DFT results

L21 MnCu₂Al by HSE06 hybrid DFT -> net magnetic moment μ 0.99 μ_B/atom [experimental value: saturation moment per atom = 0.95 μB (moment per Mn)]
NbMoSi₂C₄ in P3m1, indium atom occupying a molybdenum lattice site (In(Mo)), 1 in 4 by r2SCAN meta-GGA (remark: doubtful: the average over energy may be far from the value at the Fermi level itself, and can even change the other way) -> density of states within about 0.4 eV of the Fermi energy 0.403 states/eV per atom
V₂Fe₃Si in P6₃/mmc, (101̄0) surface plane, 8.0 Å film by PBEsol+DMFT -> highest long-lived on-site d-electron moment in the paramagnetic (PM) phase 2.243 μB, largest instantaneous d-shell magnetic moment 2.541 μB
Zn4Te3Se in R-3m by DFT-LDA -> electron effective mass 0.17 m₀
Y₃N₂ in R3̄m, (112̄0) surface plane, 3.5 Å film by GAM (remark: doubtful: it includes the strain energy of another functional's geometry) -> surface energy per unit area 0.91 J m-2
MnAgIn₂Se₄ in I4̄2m, phosphorus atom occupying a selenium lattice site (P(Se)), 1 in 16 by r2SCAN meta-GGA -> density of states within about 0.4 eV of the Fermi energy 0.256 states/eV per atom, spin polarisation in the vicinity of the Fermi level -31.42 %, net spin magnetization integrated over the cell 18.82 μB, largest atomic spin magnetic moment 4.391 μB
Zr₃Fe in Cmcm, manganese atom occupying an iron lattice site (Mn(Fe)), 1 in 6 by r2SCAN meta-GGA -> ΔE_sub 0.25 eV
Cs₂As₃ in Fmmm by AM05 -> volume 40.7 Å3/atom